According to PBEsol+D3(BJ), GaAlO3 (space group R3) has a calculated band gap of 3.64 eV. In the lab, GaAlO3 (alloy, R-3c) shows a band gap of 6.45 eV (film, XPS energy-loss onset).
At the GGA-PBEsol level, Ge5HfN8 (space group I-4) shows a calculated smallest direct gap of 1.470 eV.
According to GGA-PBEsol, NdMn2Si2 (space group I4/mmm) has a volume of 15.7 Å³/atom. Experimentally, it has a volume of 17.17 Å³/atom (diffraction).
At the GGA-PBE level, In2GaAl3N6 (space group P31m) (uniaxially strained by +2.4% along [0001], zero transverse strain) shows a hole mass (harmonic mean over directions) of 0.428 m_e, an energy relative to the unstrained cell of 6.964 meV/atom and a uniaxial stress, positive in tension of 7.497 GPa.
According to GGA-PBEsol, IrCoNi2Si4 (space group Pm) (+1.2% biaxial strain in the (001) plane) has a lattice constant a of 5.310 Å, a lattice constant b of 3.283 Å, a lattice constant c of 5.744 Å, a density of 7.975 g/cm³, a mean distance to the nearest neighbour of 2.299 Å and a shortest distance from Si to its first shell of neighbours of 2.251 Å.
According to GGA-PBEsol, HfVTi2O8 (space group Cmmm) (under uniaxial strain of +0.8% in the [100] direction) has a longest distance from O to its first shell of neighbours of 2.065 Å and a mean transverse strain of -0.117 %.
At the r²SCAN level, H4NF Ih (remark: without LO-TO splitting) shows a top optical phonon of 3189 cm-1. Measurements on it find a highest zone-centre phonon of 2876 cm⁻¹ (powder, Raman spectroscopy).
At the r²SCAN level, Sc2InN3 (space group P4/mmm) (+3% uniaxial strain along [001]) shows a lowest optical phonon at the zone centre (negative if imaginary) of 92.78 cm⁻¹.
According to rev-vdW-DF2, Sn2Si3C4Ge (space group R3m) (at 1.5 gigapascals) has a volume of 14.6 Å³/atom.
According to GGA-PBE, iron digermanide (FeGe2) (space group Fmmm) (applied [100]–[001] shear of +4.5%) has a density of states within about 0.4 eV of the Fermi level of 0.467 states/eV per atom, a largest spin moment on one atom of 1.451 μB and a shear stress of 2.626 GPa. In experiments on unstrained FeGe2 (I4/mcm), the ordered moment is 1.2 μB (for Fe).
According to GGA-PBE, Re2CuGa (space group P4/mmm) has a calculated band gap of 0.00 eV.
According to HSE06@PBE, an ultrathin sheet of In2SeS (uniaxial ε = +2.4% along the shortest lattice translation) (remark: doubtful) has an electron affinity of 4.48 eV.
According to PET-OMat-S (machine-learned potential), Mn2SeTe (space group P3m1) (remark: not the ground state) has a shear modulus (Hill average) of 11.52 GPa, a Young's modulus (Hill average) of 31.17 GPa, an elastic constant C11 of 49.97 GPa, an elastic constant C12 of 28.02 GPa, an elastic constant C13 of 26.34 GPa and an elastic constant C33 of 57.56 GPa.
According to GGA-PBEsol, SiSn (space group R-3m) has a volume of 26.7 Å³/atom.
According to GGA-PBE, MgZnO2 (space group R3m) (at 6 gigapascals) has a lowest optical phonon at the zone centre (negative if imaginary) of 112.4 cm⁻¹ and a mean electronic relative permittivity of 3.756.
At the PBE+D3(BJ) level, In2GaAs2Sb (space group Cm) (remark: doubtful: it includes the strain energy of another functional's geometry) shows an energy of formation of -0.15 eV/atom.